ordered Mg₀.₂Zn₀.₈Se₀.₂Te₀.₈ (Imm2, No. 44) by r²SCAN+D3(BJ) → frequency of the lowest Γ-point optical mode (negative values denote imaginary frequencies) 38.35 cm⁻¹, orientationally averaged electronic relative permittivity ε_r,∞ 6.935, isotropically averaged refractive index n(λ → ∞) 2.634
RhPS (P2₁3, No. 198) by r2SCAN meta-GGA → formation energy from the elements -0.87 eV/atom
SiAsS (P-1) by rVV10 → atomic volume 23.7 Å^3/atom
In₂Ga₃BP₆ (Pmm2, No. 25) by DFT (PBEsol) → atomic volume 20.1 Å^3/atom
Mg4GaSn (P4/mmm) by PET-OMAD-S (machine-learned potential) → bulk modulus B 41 GPa
ScCu₂GaO₄ (P3̄m1, No. 164) by PET-OMat-S (machine-learned potential) (remark: without LO-TO splitting) → highest optical phonon frequency at Γ 718 cm⁻¹
Ba₂GeO₄ (barium orthogermanate) (Fddd, No. 70) by r2SCAN meta-GGA → effective mass of electrons 0.40 m_0
In2AlGaSe4 (C2) by r²SCAN+rVV10 (remark: doubtful: the cell and its end members may not have kept one structure) → excess enthalpy over a mechanical mixture of C2/c InGaSe₂ and C2/c InAlSe₂ 1.757 meV per atom
Mg₃RhCd₂ (P4/mmm, No. 123) by r2SCAN meta-GGA → frequency of the lowest Γ-point optical mode (negative values denote imaginary frequencies) 70.98 cm⁻¹
Ca2Co3Au (R-3m), +2% biaxial strain in the (10-10) plane, other dimensions held by DFT-LDA → net magnetic moment μ 0.64 μ_B/atom
YGe₃ (Cmcm, No. 63), +2.4% biaxial strain in the (010) plane by HSE06 hybrid DFT → theoretical electronic band gap 0.00 eV
FeB-type TiSi (Pnma), +3.38% shear strain between [100] and [010] by DFT (PBEsol) (remark: without LO-TO splitting) → highest optical phonon frequency at Γ 471 cm⁻¹
WMo₂ (P1̄, No. 2), -1.5% biaxial strain in the (010) plane by r2SCAN meta-GGA → electronic density of states near the Fermi level (within about 0.2 eV) 0.517 states/eV per atom, elastic strain energy 11.44 meV per atom, mean in-plane stress (negative in compression) -7.749 GPa
Ge₄SF₆ (R3, No. 146) by SevenNet-l3i5+D3(BJ) (machine-learned potential) (remark: without LO-TO splitting) → highest optical phonon frequency at Γ 460 cm⁻¹
La₂ScZn (P4mm, No. 99) by DFT (PBEsol) → atomic volume 25.9 Å^3/atom
SrRh₂B₂N (I4/mmm, No. 139), at 10 GPa by HSE06 hybrid DFT → frequency of the lowest Γ-point optical mode (negative values denote imaginary frequencies) 137.5 cm⁻¹
Ag₂HgGeS₄ (I4̄2m, No. 121), -3% biaxial strain in the (001) plane, other dimensions held by r2SCAN meta-GGA (remark: without LO-TO splitting) → highest optical phonon frequency at Γ 405 cm⁻¹
ordered Al₀.₅In₀.₅Sc (Cmcm, No. 63), on the lattice of MgSc2In by r²SCAN+rVV10+SOC → electronic density of states near the Fermi level (within about 0.2 eV) 0.563 states/eV per atom
Na₂LiAs₉ (C2/m, No. 12) by DFT (PBEsol) (remark: doubtful: a label or description may not fit the structure that was computed) → avg. 1NN shell distance (As site) 2.488 Å
AlSbO₄ (aluminum antimonate) (Cmcm, No. 63) by DD-r²SCANH → theoretical min. direct gap 4.580 eV
PdAg₂Sn₄ (R3̄m, No. 166), on the lattice of PdCu2Sn4 by r2SCAN meta-GGA → average distance from each atom to its closest neighbor 2.656 Å, Ag-site bond length averaged over the 8 nearest neighbours 2.758 Å
Rb₂MoCl₄Br₂ (I4/mmm, No. 139) by DFT (PBEsol) (remark: without LO-TO splitting) → highest optical phonon frequency at Γ 320 cm⁻¹
CdSiF₆ (R3̄, No. 148) by DFT (PBEsol) → bulk modulus B 22 GPa
RhAsSe (P213) by PET-OMAD-S (machine-learned potential) → bulk modulus B 135 GPa
Ta₂NbSe₆H₃ (Cm, No. 8) by r²SCAN+D3(BJ) → atomic volume 16.8 Å^3/atom
Ba3Lu4O9 (R32) by DFT-LDA (remark: doubtful: it includes the strain energy of another functional's geometry) → formation energy from the elements -3.58 eV/atom
LaNi2P2 (I4/mmm) by HSE06 hybrid DFT → atomic volume 15.1 Å^3/atom [observed: volume = 15.47 Å³/atom (diffraction)]
NiAu₈ (I4/mmm, No. 139) by r2SCAN meta-GGA → frequency of the lowest Γ-point optical mode (negative values denote imaginary frequencies) 54.86 cm⁻¹
Zr₂VTa (R3̄m, No. 166) by PBEsol+SOC (remark: not the ground state) → net magnetic moment μ 0.00 μ_B/atom
Ge₃Si₆C (Cm, No. 8), -3% uniaxial strain along [001] by r2SCAN meta-GGA → frequency of the lowest Γ-point optical mode (negative values denote imaginary frequencies) 102.7 cm⁻¹
Dy2CuAu (Fm-3m) by SCAN+rVV10 → electronic density of states near the Fermi level (within about 0.2 eV) 4.105 states/eV per atom, average band velocity magnitude at E_F 0.899 10⁵ m/s, spin polarisation in the vicinity of the Fermi level -88.20 %, largest on-site spin moment 4.698 Bohr magnetons
Pt2Zn2Ge (P-3m1) by r²SCAN+SOC → electronic density of states near the Fermi level (within about 0.2 eV) 0.337 states/eV per atom